How well do first-principles methods describe C6H8BKN4 (Cmc21)?

Volume. Calculations give 10.43 Å³/atom with r²SCAN+rVV10. In the lab it is 10.98 Å³/atom (150 K, diffraction).